Relaxed structures from a DFT study of interstitial Cl in TiO2 (P42/mnm)

They can include metastable forms and reference structures, such as a clean host or a free molecule. Learned potentials proposed many of the starting structures, and made any amorphous part.

A periodic cell (ClO128Ti64, charge +5), relaxed in r2SCAN:
193
Lattice="-9.1927 -9.1927 0 9.1927 -9.1927 0 0 -9.1927 11.8124" pbc="T T T"
O 1.257 -16.812 0.002
O -1.398 -15.189 0.002
Ti 4.573 -13.759 0.006
Ti -0.086 -13.711 0.003
O -3.225 -12.437 0.005
O 1.343 -12.362 0.003
O 5.973 -12.371 0.003
O -1.386 -10.678 0.003
O -5.695 -10.587 0.005
O 3.17 -10.582 0.002
O 7.782 -10.588 0.003
Cl -6.221 -9.173 0.005
Ti 0.182 -9.215 0.007
Ti 4.565 -9.179 0.002
Ti 9.073 -9.183 0.01
O 1.348 -7.768 0.004
O 5.981 -7.794 0.004
O -3.284 -7.575 0.003
O -5.989 -5.991 0.004
O -1.353 -5.972 0.003
O 3.178 -6.021 0.003
Ti 0.016 -4.591 0.002
O 1.429 -3.154 0.002
O -5.631 -8.465 1.211
O -8.24 -10.079 1.443
O -1.125 -8.429 1.361
O -0.922 -17.507 1.5
Ti -2.316 -16.071 1.472
Ti 2.154 -15.894 1.481
O -3.712 -14.7 1.488
O 0.882 -14.601 1.488
O -5.529 -12.916 1.481
O -0.925 -12.927 1.506
O 3.657 -12.887 1.479
Ti 2.306 -11.49 1.471
Ti 6.876 -11.488 1.483
O -3.507 -10.066 1.483
O 0.888 -10.073 1.511
O 5.482 -10.087 1.473
O 3.667 -8.297 1.481
Ti 2.274 -6.889 1.514
Ti -2.312 -6.744 1.514
O 0.913 -5.461 1.485
O -3.681 -5.424 1.484
O -0.907 -3.692 1.482
Ti -2.349 -11.699 1.565
Ti -6.982 -11.648 1.617
Ti 0.057 -18.388 2.942
O 1.403 -16.973 2.92
O 3.227 -15.223 2.927
O -5.965 -10.622 2.92
O 7.803 -10.601 2.948
Ti 4.606 -9.188 2.92
O -3.275 -7.76 2.916
O 1.318 -7.784 2.938
Ti -0.064 -4.611 2.946
O -3.211 -16.986 2.959
O -1.397 -15.193 2.957
Ti -4.635 -13.863 2.984
Ti 4.571 -13.751 2.989
O -7.828 -12.402 3.014
O -3.245 -12.425 3.006
O 1.363 -12.379 2.955
O 5.971 -12.371 2.953
O -1.391 -10.675 2.978
O 3.184 -10.598 2.955
Ti -4.496 -9.304 3.03
Ti -0.126 -9.232 2.97
O -1.381 -6.02 2.978
O 3.173 -6.026 2.97
Ti 0.005 -13.799 3.053
O 0.912 -19.279 4.433
O -0.899 -17.495 4.422
O 3.705 -17.532 4.386
Ti -2.266 -16.103 4.412
Ti 2.358 -16.118 4.425
O -3.712 -14.703 4.441
O 0.911 -14.698 4.437
O 5.484 -14.682 4.422
O -5.52 -12.907 4.439
O 3.661 -12.9 4.432
O 8.274 -12.905 4.431
Ti 2.245 -11.478 4.39
Ti 6.893 -11.475 4.402
O -3.679 -10.102 4.43
O 0.865 -10.081 4.414
O 5.487 -10.082 4.435
O -0.959 -8.318 4.431
O 3.665 -8.306 4.425
Ti 2.229 -6.941 4.441
O 0.894 -5.504 4.425
O -0.914 -12.918 4.462
Ti -6.85 -11.465 4.512
Ti -2.264 -11.538 4.503
Ti -2.37 -6.923 4.466
Ti 4.569 -9.166 5.835
O 1.383 -21.572 5.904
O -1.403 -19.797 5.899
O 3.196 -19.776 5.927
Ti -0.01 -18.386 5.899
O -3.228 -16.99 5.904
O 1.386 -17.003 5.89
O 5.965 -16.992 5.916
O -6.002 -15.224 5.914
O -1.411 -15.208 5.925
O 3.189 -15.223 5.904
Ti -4.614 -13.804 5.907
Ti 4.577 -13.8 5.915
O -3.216 -12.394 5.928
O 1.384 -12.38 5.913
O 5.975 -12.396 5.892
O -1.402 -10.604 5.922
O 3.198 -10.583 5.891
Ti -0.009 -9.19 5.929
O 1.388 -7.811 5.928
O -1.412 -6.016 5.897
Ti 0.011 -4.634 5.857
Ti 4.557 -18.355 5.978
Ti 0.002 -13.827 5.963
Ti -2.263 -20.74 7.316
Ti 2.336 -11.474 7.298
O -0.913 -22.112 7.358
Ti 2.223 -20.669 7.423
O -3.68 -19.299 7.387
O 0.863 -19.273 7.406
O -5.487 -17.532 7.433
O -0.96 -17.51 7.389
O 3.665 -17.499 7.394
Ti -6.827 -16.13 7.397
Ti -2.376 -16.113 7.355
Ti 2.222 -16.135 7.382
Ti 6.917 -16.103 7.405
O -8.282 -14.699 7.379
O -3.709 -14.679 7.398
O 0.895 -14.696 7.394
O 5.48 -14.705 7.379
O -5.535 -12.898 7.385
O -0.917 -12.905 7.388
O 3.672 -12.909 7.38
Ti -2.307 -11.475 7.414
O -3.706 -10.082 7.383
O 0.914 -10.086 7.388
O -0.9 -8.303 7.398
Ti -0.011 -23.018 8.765
O -3.245 -21.62 8.812
O -1.392 -19.867 8.842
Ti -4.505 -18.512 8.785
O -1.381 -15.212 8.842
O 3.172 -15.22 8.85
Ti 4.556 -13.87 8.838
Ti -4.641 -13.738 8.829
O 1.365 -12.401 8.805
O 1.361 -21.573 8.862
O 3.181 -19.791 8.863
Ti -0.15 -18.424 8.862
Ti 4.588 -18.401 8.895
O -7.791 -16.97 8.898
O -3.276 -16.95 8.905
O 1.317 -16.976 8.879
O 5.979 -16.988 8.861
O -5.966 -15.22 8.891
O 7.794 -15.194 8.862
Ti -0.065 -13.807 8.873
O -3.223 -12.369 8.866
O -1.388 -10.601 8.871
O 3.231 -10.621 8.9
Ti 0.046 -9.208 8.878
Ti 2.207 -11.641 10.201
O 0.884 -23.794 10.33
O -0.924 -22.12 10.312
O 3.654 -22.078 10.341
Ti -2.354 -20.903 10.259
Ti 2.285 -20.692 10.339
O -3.508 -19.262 10.332
O 0.886 -19.263 10.308
O 5.481 -19.28 10.345
O 3.665 -17.491 10.339
O 8.272 -17.508 10.322
Ti 2.27 -16.091 10.304
Ti 6.863 -16.105 10.344
Ti -7.043 -15.901 10.334
Ti -2.334 -15.931 10.297
O 0.913 -14.653 10.334
O 5.48 -14.702 10.331
O -3.683 -14.611 10.333
O -0.908 -12.885 10.337
O 3.665 -12.916 10.338
Ti -2.323 -11.494 10.337
O 0.957 -10.077 10.374
O -1.127 -17.625 10.456
O -5.63 -17.659 10.61
Ti -2.697 -18.492 11.811
Ti 4.528 -13.843 11.811

A periodic cell (ClO52Ti26, charge +5), relaxed in HSE06 with forces of up to 0.15 eV/Å left:
79
Lattice="9.1927 0 -2.9531 0 4.5963 -8.8593 4.5963 9.1927 0" pbc="T T T"
O 10.019 8.112 -10.36
O 8.286 10.045 -10.372
O 10.089 12.868 -10.377
O 8.111 5.356 -10.324
Ti 6.72 6.953 -10.345
Ti 11.325 11.313 -10.332
O 10.376 6.109 -9.122
Ti 4.626 9.424 -8.951
Ti 4.673 4.441 -8.903
Ti 8.952 4.391 -8.929
O 7.778 7.739 -8.904
O 3.415 7.762 -8.915
O 10.536 10.514 -8.878
O 6.013 10.651 -8.888
O 7.826 12.337 -8.888
O 12.331 12.263 -8.878
O 5.784 6.118 -8.752
Ti 9.023 9.28 -8.752
O 1.182 6.111 -8.633
O 5.548 3.653 -7.401
O 3.679 5.278 -7.404
O 8.279 5.412 -7.419
Cl 1.576 6.831 -7.401
Ti 7.127 6.846 -7.404
Ti 4.222 7.017 -7.401
O 10.084 8.296 -7.424
O 5.506 8.375 -7.406
O 3.668 10.098 -7.403
O 8.249 10.057 -7.361
Ti 6.844 11.609 -7.434
O 5.442 12.883 -7.411
O 12.886 10.08 -7.346
Ti 11.476 11.437 -7.295
O 5.8 6.141 -6.054
Ti 9.315 4.481 -5.987
O 10.601 6.003 -5.988
O 3.219 3.149 -5.924
O 7.801 3.125 -5.918
Ti 4.638 4.441 -5.887
O 7.809 7.739 -5.917
O 3.424 7.769 -5.884
Ti 9.268 9.133 -5.893
Ti 4.567 9.42 -5.853
O 6 10.648 -5.931
O 10.57 10.57 -5.886
Ti 2.338 2.243 -4.498
O 0.911 3.696 -4.498
O 8.214 5.442 -4.529
O 3.672 5.462 -4.486
Ti 6.764 7.004 -4.5
O 8.272 10.056 -4.452
Ti 6.924 2.26 -4.407
O 5.527 3.727 -4.428
O 10.096 3.71 -4.436
Ti 11.332 6.816 -4.444
O 10.068 8.267 -4.434
O 5.545 8.397 -4.416
O 12.876 10.059 -4.414
Ti 2.446 7.02 -4.343
Ti 8.957 4.659 -3.135
O 5.934 1.418 -2.964
O 3.228 3.198 -2.974
Ti 4.632 4.718 -3.019
O 10.519 5.92 -2.98
O 5.975 6.053 -2.992
O 12.306 7.683 -2.983
O 3.2 7.779 -2.957
O 7.78 7.769 -3.001
Ti 9.127 9.244 -2.954
O 1.434 1.456 -2.922
O 7.752 3.147 -2.942
Ti 13.493 9.019 -2.942
Ti 4.751 9.262 -2.865
Ti 2.465 2.424 -1.578
O 3.657 0.854 -1.473
O 5.518 3.787 -1.52
O 3.664 5.503 -1.527
Ti 6.951 6.935 -1.548
O 5.503 8.338 -1.441

A periodic cell (ClO52Ti26, charge +4, net moment 1 μB), relaxed in HSE06 with forces of up to 0.13 eV/Å left:
79
Lattice="9.1927 0 -2.9531 0 4.5963 -8.8593 4.5963 9.1927 0" pbc="T T T"
Ti 6.764 6.988 -10.375
O 10.046 8.175 -10.426
O 8.283 10.055 -10.362
O 10.098 12.881 -10.375
O 8.218 5.42 -10.309
Ti 11.348 11.344 -10.346
Ti 4.686 4.46 -8.908
Ti 9.079 4.497 -8.903
O 1.189 6.152 -8.876
O 7.806 7.739 -8.891
O 3.421 7.761 -8.931
Ti 4.633 9.426 -8.946
O 10.544 10.54 -8.882
O 6.009 10.658 -8.875
O 7.834 12.341 -8.892
O 12.362 12.291 -8.873
O 5.782 6.12 -8.752
Ti 9.039 9.292 -8.746
O 10.452 5.881 -8.577
Cl 1.471 6.804 -7.543
O 0.893 3.735 -7.417
O 5.544 3.661 -7.392
O 3.665 5.275 -7.408
O 8.204 5.373 -7.372
Ti 7.117 6.837 -7.4
Ti 4.191 7.013 -7.432
O 10.089 8.328 -7.423
O 5.491 8.364 -7.399
O 3.669 10.092 -7.407
O 8.251 10.072 -7.366
O 12.88 10.073 -7.351
Ti 11.522 11.506 -7.359
Ti 6.88 11.625 -7.427
Ti 9.286 4.484 -5.954
O 5.796 6.136 -6.039
O 7.796 3.122 -5.896
O 3.204 3.151 -5.907
Ti 4.617 4.434 -5.873
O 10.574 5.989 -5.94
O 3.359 7.748 -5.921
O 7.802 7.743 -5.915
Ti 9.294 9.168 -5.886
Ti 4.563 9.41 -5.862
O 5.985 10.637 -5.947
O 10.568 10.586 -5.898
Ti 2.273 2.21 -4.464
O 3.709 5.465 -4.463
O 8.198 5.454 -4.514
Ti 2.328 6.913 -4.484
Ti 11.39 6.861 -4.514
Ti 6.767 6.988 -4.516
O 8.276 10.057 -4.451
Ti 6.915 2.24 -4.43
O 0.867 3.62 -4.432
O 5.525 3.715 -4.428
O 10.097 3.736 -4.431
O 10.08 8.288 -4.434
O 5.516 8.377 -4.43
O 12.849 10.034 -4.426
Ti 8.991 4.707 -3.12
O 3.224 3.193 -2.995
O 7.765 3.159 -2.951
Ti 4.629 4.701 -3.017
O 10.525 5.959 -2.98
O 5.979 6.051 -2.985
O 12.33 7.707 -2.964
O 3.19 7.766 -2.951
O 7.776 7.776 -2.998
Ti 9.125 9.241 -2.963
O 1.438 1.426 -2.919
O 5.953 1.414 -2.941
Ti 13.525 9.026 -2.943
Ti 4.615 9.136 -2.894
Ti 2.436 2.39 -1.614
Ti 6.934 6.941 -1.552
O 3.669 0.852 -1.474
O 5.539 3.794 -1.51
O 3.674 5.501 -1.523
O 5.491 8.325 -1.447

A periodic cell (ClO52Ti26, charge +3), relaxed in HSE06 with forces of up to 0.16 eV/Å left:
79
Lattice="9.1927 0 -2.9531 0 4.5963 -8.8593 4.5963 9.1927 0" pbc="T T T"
Cl 10.513 6.817 -10.538
O 10.121 8.325 -10.505
Ti 6.773 6.979 -10.375
O 8.271 10.073 -10.36
O 10.106 12.886 -10.375
O 8.2 5.387 -10.3
Ti 11.368 11.359 -10.344
Ti 4.69 4.468 -8.917
Ti 9.126 4.519 -8.884
O 7.824 7.731 -8.902
O 3.404 7.774 -8.946
Ti 4.635 9.418 -8.942
O 10.553 10.55 -8.879
O 6.008 10.659 -8.868
O 7.836 12.345 -8.89
O 12.373 12.288 -8.868
O 5.794 6.111 -8.767
Ti 9.07 9.277 -8.772
O 10.505 5.78 -8.454
O 5.547 3.662 -7.393
O 0.914 3.756 -7.41
O 3.67 5.27 -7.405
O 8.191 5.382 -7.376
Ti 7.093 6.837 -7.408
Ti 4.096 7.026 -7.423
O 5.465 8.335 -7.403
O 10.085 8.313 -7.431
O 3.676 10.096 -7.407
O 8.264 10.072 -7.39
Ti 11.535 11.519 -7.37
Ti 6.902 11.616 -7.421
O 12.888 10.076 -7.344
O 5.807 6.122 -6.029
O 5.996 10.625 -5.958
O 7.784 3.129 -5.887
O 3.204 3.154 -5.902
Ti 4.629 4.434 -5.869
Ti 9.273 4.499 -5.933
O 10.566 5.99 -5.889
O 7.792 7.747 -5.924
O 3.351 7.772 -5.912
Ti 9.294 9.177 -5.903
Ti 4.562 9.393 -5.855
O 10.568 10.582 -5.903
O 3.741 5.467 -4.456
O 8.189 5.455 -4.513
Ti 2.267 6.831 -4.51
Ti 11.408 6.89 -4.507
Ti 6.776 6.973 -4.517
O 8.278 10.052 -4.456
Ti 2.247 2.217 -4.449
Ti 6.922 2.233 -4.431
O 0.826 3.56 -4.399
O 5.53 3.707 -4.425
O 10.095 3.757 -4.444
O 10.085 8.303 -4.44
O 5.517 8.37 -4.431
O 12.833 10.024 -4.432
Ti 9.013 4.723 -3.097
O 3.222 3.199 -3.003
Ti 4.618 4.684 -3.012
O 10.516 6.003 -2.982
O 5.98 6.051 -2.979
O 12.356 7.713 -2.953
O 7.78 7.777 -2.999
Ti 9.12 9.243 -2.975
O 1.452 1.412 -2.916
O 5.952 1.416 -2.942
O 7.783 3.149 -2.945
O 3.209 7.767 -2.923
Ti 13.551 9.048 -2.937
Ti 4.575 9.09 -2.899
Ti 2.421 2.372 -1.608
Ti 6.922 6.947 -1.551
O 3.678 0.853 -1.476
O 5.55 3.789 -1.505
O 3.683 5.498 -1.518
O 5.502 8.329 -1.442
O 1.182 1.578 -0.129

A periodic cell (ClO52Ti26, charge +5), relaxed in DD-RSH-CAM:
79
Lattice="9.1927 0 -2.9531 0 4.5963 -8.8593 4.5963 9.1927 0" pbc="T T T"
O 10.006 8.092 -10.359
O 8.294 10.041 -10.371
O 10.077 12.86 -10.372
O 8.122 5.346 -10.325
Ti 6.73 6.964 -10.346
Ti 11.331 11.318 -10.335
O 10.377 6.107 -9.133
Ti 4.623 9.421 -8.953
Ti 4.659 4.441 -8.905
Ti 8.95 4.38 -8.929
O 7.77 7.743 -8.893
O 3.423 7.76 -8.915
O 10.535 10.513 -8.882
O 6.011 10.651 -8.889
O 7.813 12.341 -8.886
O 12.319 12.263 -8.878
O 5.793 6.117 -8.753
Ti 9.033 9.275 -8.751
O 1.184 6.111 -8.621
O 5.532 3.644 -7.4
O 3.699 5.285 -7.402
O 8.284 5.409 -7.427
Cl 1.568 6.827 -7.399
Ti 7.121 6.825 -7.403
Ti 4.219 7.022 -7.398
O 10.084 8.297 -7.42
O 5.489 8.375 -7.407
O 3.677 10.103 -7.401
O 8.255 10.06 -7.368
Ti 6.84 11.596 -7.431
O 5.427 12.868 -7.413
O 12.893 10.09 -7.349
Ti 11.469 11.433 -7.302
O 5.806 6.141 -6.057
Ti 9.304 4.486 -5.983
O 10.608 5.999 -5.989
O 7.793 3.122 -5.92
O 3.211 3.153 -5.925
Ti 4.635 4.442 -5.887
O 7.802 7.74 -5.925
O 3.431 7.769 -5.881
Ti 9.258 9.139 -5.895
O 6.001 10.649 -5.927
O 10.574 10.568 -5.886
Ti 4.576 9.415 -5.848
Ti 2.339 2.251 -4.493
O 0.897 3.691 -4.496
O 8.228 5.444 -4.525
O 3.684 5.469 -4.482
Ti 6.775 7.019 -4.494
Ti 6.919 2.26 -4.409
O 5.52 3.724 -4.432
O 10.097 3.71 -4.443
Ti 11.338 6.819 -4.45
O 10.062 8.268 -4.439
O 5.543 8.402 -4.411
O 8.279 10.061 -4.45
O 12.879 10.058 -4.408
Ti 2.449 7.017 -4.337
Ti 8.97 4.66 -3.134
O 5.943 1.418 -2.958
O 3.226 3.201 -2.977
Ti 4.642 4.717 -3.019
O 10.523 5.924 -2.983
O 5.981 6.054 -2.997
O 12.295 7.684 -2.985
O 3.194 7.78 -2.955
O 7.77 7.776 -2.997
Ti 9.141 9.24 -2.957
O 1.446 1.455 -2.918
O 7.745 3.157 -2.948
Ti 13.493 9.013 -2.944
Ti 4.746 9.275 -2.866
Ti 2.472 2.423 -1.582
O 3.669 0.861 -1.478
O 5.518 3.791 -1.52
O 3.674 5.506 -1.527
Ti 6.942 6.931 -1.546
O 5.492 8.337 -1.444

A periodic cell (ClO52Ti26, charge +4, net moment 1 μB), relaxed in DD-RSH-CAM with forces of up to 0.12 eV/Å left:
79
Lattice="9.1927 0 -2.9531 0 4.5963 -8.8593 4.5963 9.1927 0" pbc="T T T"
Cl 10.636 6.817 -10.47
Ti 6.763 6.999 -10.366
O 10.037 8.22 -10.445
O 8.289 10.059 -10.369
O 10.085 12.874 -10.37
O 8.22 5.397 -10.31
Ti 11.356 11.352 -10.339
O 3.424 7.78 -8.956
Ti 4.627 9.426 -8.951
Ti 4.673 4.462 -8.911
Ti 9.049 4.451 -8.91
O 1.195 6.151 -8.864
O 7.789 7.739 -8.887
O 10.542 10.537 -8.887
O 6.015 10.653 -8.881
O 7.817 12.348 -8.889
O 12.343 12.282 -8.87
O 5.782 6.117 -8.757
Ti 9.053 9.27 -8.766
O 10.513 5.757 -8.529
O 5.532 3.653 -7.398
O 3.692 5.284 -7.404
O 8.206 5.375 -7.389
Ti 7.09 6.806 -7.401
Ti 4.128 7.033 -7.436
O 10.089 8.307 -7.433
O 5.452 8.351 -7.4
O 3.682 10.109 -7.405
O 8.263 10.067 -7.383
O 12.891 10.085 -7.358
Ti 6.872 11.604 -7.43
O 5.464 12.893 -7.422
Ti 11.495 11.478 -7.345
Ti 9.272 4.502 -5.953
O 5.814 6.127 -6.033
O 7.783 3.121 -5.903
O 3.204 3.157 -5.916
Ti 4.623 4.446 -5.878
O 10.594 5.996 -5.941
O 7.791 7.743 -5.931
O 3.367 7.76 -5.895
Ti 9.266 9.166 -5.901
Ti 4.585 9.41 -5.859
O 5.996 10.64 -5.935
O 10.569 10.572 -5.902
Ti 2.3 2.245 -4.463
O 10.089 3.734 -4.45
O 3.73 5.475 -4.459
O 8.217 5.456 -4.511
Ti 11.374 6.858 -4.485
Ti 6.78 7.002 -4.509
O 8.281 10.062 -4.452
Ti 6.911 2.243 -4.427
O 0.858 3.624 -4.432
O 5.514 3.707 -4.433
Ti 2.386 6.962 -4.417
O 10.069 8.289 -4.448
O 5.52 8.381 -4.426
O 12.852 10.035 -4.429
Ti 9.006 4.691 -3.116
O 3.216 3.197 -2.985
O 7.749 3.163 -2.957
Ti 4.639 4.702 -3.018
O 5.987 6.049 -2.991
O 10.528 5.969 -2.987
O 12.317 7.716 -2.967
O 3.189 7.774 -2.954
O 7.771 7.783 -2.998
Ti 9.14 9.24 -2.966
O 1.44 1.426 -2.926
O 5.959 1.411 -2.941
Ti 13.532 9.032 -2.948
Ti 4.655 9.19 -2.889
Ti 2.429 2.382 -1.599
Ti 6.936 6.934 -1.552
O 3.673 0.859 -1.484
O 5.54 3.797 -1.513
O 3.69 5.516 -1.525
O 5.484 8.323 -1.454

A periodic cell (ClO52Ti26, charge +3), relaxed in DD-RSH-CAM:
79
Lattice="9.1927 0 -2.9531 0 4.5963 -8.8593 4.5963 9.1927 0" pbc="T T T"
Cl 10.514 6.816 -10.549
O 10.099 8.306 -10.509
Ti 6.781 6.985 -10.371
O 8.279 10.074 -10.36
O 10.095 12.879 -10.37
O 8.214 5.385 -10.308
Ti 11.382 11.369 -10.338
Ti 4.683 4.47 -8.915
Ti 9.137 4.524 -8.876
O 7.81 7.739 -8.892
O 3.412 7.776 -8.948
Ti 4.633 9.412 -8.948
O 10.554 10.548 -8.884
O 6.01 10.657 -8.871
O 12.365 12.292 -8.864
O 7.823 12.352 -8.888
O 5.808 6.104 -8.772
Ti 9.072 9.276 -8.77
O 10.496 5.785 -8.452
O 0.903 3.744 -7.413
O 5.537 3.652 -7.397
O 3.696 5.28 -7.403
O 8.2 5.384 -7.378
Ti 7.082 6.815 -7.404
Ti 4.086 7.035 -7.419
O 5.446 8.33 -7.404
O 10.073 8.314 -7.429
O 3.688 10.102 -7.406
O 8.269 10.078 -7.392
Ti 11.527 11.51 -7.371
Ti 6.89 11.606 -7.419
O 12.895 10.081 -7.35
O 5.822 6.116 -6.025
O 7.779 3.126 -5.891
O 3.201 3.158 -5.909
Ti 4.626 4.434 -5.874
Ti 9.261 4.498 -5.928
O 10.574 5.985 -5.89
O 7.783 7.748 -5.931
O 3.359 7.77 -5.909
Ti 9.282 9.183 -5.903
O 5.997 10.628 -5.949
O 10.572 10.578 -5.902
Ti 4.575 9.39 -5.85
O 3.744 5.46 -4.458
O 8.202 5.46 -4.507
Ti 2.266 6.821 -4.502
Ti 11.405 6.886 -4.502
Ti 6.784 6.985 -4.513
O 8.284 10.056 -4.452
Ti 2.254 2.231 -4.443
Ti 6.919 2.236 -4.43
O 0.825 3.567 -4.399
O 5.524 3.703 -4.431
O 10.088 3.758 -4.448
O 10.078 8.302 -4.445
O 5.513 8.37 -4.426
O 12.835 10.021 -4.427
Ti 9.023 4.727 -3.093
O 3.219 3.203 -3.001
O 7.77 3.158 -2.95
Ti 4.63 4.684 -3.014
O 10.524 6.001 -2.979
O 5.985 6.051 -2.984
O 12.345 7.715 -2.956
O 7.772 7.782 -2.996
Ti 9.133 9.237 -2.977
O 1.462 1.42 -2.919
O 5.959 1.416 -2.941
O 3.201 7.769 -2.922
Ti 13.548 9.043 -2.938
Ti 4.562 9.092 -2.899
Ti 2.427 2.365 -1.61
O 3.688 0.859 -1.482
O 5.547 3.79 -1.509
O 3.694 5.504 -1.52
Ti 6.919 6.946 -1.548
O 5.487 8.319 -1.447
O 1.188 1.584 -0.133

A periodic cell (ClO52Ti26, charge +3), relaxed in r2SCAN with forces of up to 0.16 eV/Å left:
79
Lattice="9.1927 0 -2.9531 0 4.5963 -8.8593 4.5963 9.1927 0" pbc="T T T"
Cl 10.501 6.813 -10.518
O 10.146 8.348 -10.484
Ti 6.786 6.953 -10.366
O 8.266 10.078 -10.358
O 10.118 12.888 -10.386
O 8.18 5.395 -10.308
Ti 11.38 11.377 -10.343
O 1.184 6.155 -8.981
Ti 4.681 4.474 -8.914
Ti 9.132 4.52 -8.879
O 7.838 7.737 -8.907
O 3.396 7.776 -8.942
Ti 4.632 9.406 -8.944
O 10.544 10.556 -8.868
O 6.005 10.661 -8.871
O 7.857 12.335 -8.894
O 12.383 12.287 -8.881
O 5.786 6.116 -8.773
Ti 9.084 9.269 -8.791
O 10.509 5.765 -8.468
O 5.561 3.678 -7.395
O 0.925 3.756 -7.421
O 3.634 5.258 -7.404
O 8.185 5.386 -7.378
Ti 7.076 6.849 -7.406
Ti 4.101 7.009 -7.417
O 5.48 8.339 -7.405
O 10.096 8.305 -7.435
O 3.671 10.092 -7.411
O 8.251 10.075 -7.386
Ti 11.53 11.507 -7.37
Ti 6.905 11.601 -7.415
O 12.883 10.089 -7.335
O 5.796 6.122 -6.035
O 5.987 10.627 -5.967
O 7.797 3.138 -5.887
O 3.216 3.156 -5.891
Ti 4.63 4.448 -5.873
Ti 9.254 4.51 -5.932
O 10.55 5.983 -5.899
O 3.348 7.776 -5.908
O 7.805 7.755 -5.923
Ti 9.27 9.18 -5.91
Ti 4.57 9.384 -5.854
O 10.556 10.588 -5.909
O 3.736 5.475 -4.456
O 8.172 5.457 -4.519
Ti 2.279 6.845 -4.494
Ti 11.41 6.889 -4.498
Ti 6.785 6.953 -4.509
O 8.262 10.058 -4.466
Ti 2.249 2.228 -4.442
Ti 6.917 2.243 -4.431
O 0.825 3.555 -4.407
O 5.547 3.705 -4.422
O 10.104 3.746 -4.433
O 10.092 8.306 -4.437
O 5.522 8.367 -4.44
O 12.826 10.027 -4.435
Ti 9.023 4.712 -3.085
O 5.936 1.416 -2.952
O 3.228 3.201 -3.009
Ti 4.616 4.665 -3.002
O 5.97 6.047 -2.975
O 10.506 6.002 -2.988
O 12.36 7.707 -2.958
O 7.789 7.781 -3.013
Ti 9.124 9.235 -2.982
O 1.435 1.4 -2.91
O 7.799 3.153 -2.94
O 3.221 7.768 -2.93
Ti 4.586 9.107 -2.906
Ti 13.568 9.06 -2.941
Ti 2.409 2.367 -1.591
O 3.662 0.856 -1.469
O 5.554 3.782 -1.502
O 3.665 5.501 -1.523
Ti 6.917 6.948 -1.549
O 5.517 8.326 -1.43
